GAM predicts that an Y substitutional on Ca (Y_Ca) (site 1 of 2) in GaInCa2N2 in P4mm (site fraction 1/8) (remark: doubtful) has a near-Fermi-level density of states (DOS, window half-width ≈ 0.4 eV) of 0.127 states/eV per atom.
TM predicts that a neutral Ru-on-Au antisite in Y3RuAu2 in P4/mmm (24-atom cell) has a near-Fermi-level density of states (DOS, window half-width ≈ 0.4 eV) of 0.543 states/eV per atom.
SCAN+rVV10 gives a neutral Li interstitial defect (Li_i) in GaInCaF6 in P312 (27-atom supercell) a total magnetization of the cell of 1 Bohr magnetons and a largest local spin magnetic moment μ_spin of 0.263 Bohr magnetons.
r²SCAN gives a neutral N monovacancy (V_N) (site 2 of 5) in Ga3Sr3N5 in P-1 (44-atom supercell) a total magnetization of the cell of 1 Bohr magnetons and a largest local spin magnetic moment μ_spin of 0.084 Bohr magnetons.
HSE06 gives Ga3Mn3Pt2PdBa3 in Cm (remark: doubtful: it includes the strain energy of another functional's geometry) a formation energy referenced to the R3m phases of BaPdMnGa and BaPtMnGa of 0.456 meV atom⁻¹.
r²SCAN gives a neutral H interstitial in K2IrF6 in P-3m1 (27-atom cell, from the pure elements) an E_f of -0.21 eV.
LDA predicts that CrGeO4 (110) in I4_1md (t_film = 6.6 Å) has a work function Φ of 6.67 eV.
MACE-MPA-0 (machine-learned potential) gives Y5S6 in C2/m a volume per atom of 23.0 Å3/atom.
rev-vdW-DF2 predicts that the (110) surface of Mg2ZnN2 in I4/mmm (11.1 Å film) (remark: doubtful: it includes the strain energy of another functional's geometry) has an E_surf of 0.79 J/m2.
r²SCAN predicts that a neutral O monovacancy (V_O) (site 1 of 3) in FeTeO3F in P2_1/c (48-atom supercell) (remark: not the ground state) has an average outward relaxation of the first-neighbor shell around the defect of 0.097 Å and a largest atomic shift in the host crystal of 0.238 Å.
HSE06 gives NiCsI3 in P6_3/mmc (remark: not the ground state) a volume per atom of 39.9 Å3/atom. In the lab, NiCsI3 (P63/mmc) shows a volume of 36.41 Å³/atom (100 K, diffraction).
PBEsol gives W6Si3CN2 in P2 a near-Fermi-level density of states (DOS, window half-width ≈ 0.4 eV) of 0.425 states/eV per atom, a G_VRH of 93.34 GPa, a Hill Young's modulus E_H of 251.4 GPa, a maximum zone-centre vibrational frequency of the computational cell of 666.2 cm^-1, a formation energy referenced to the Pmm2 phases of W2SiN and W2SiC of -10.48 meV atom⁻¹ and a Hill-averaged Poisson ratio of 0.346.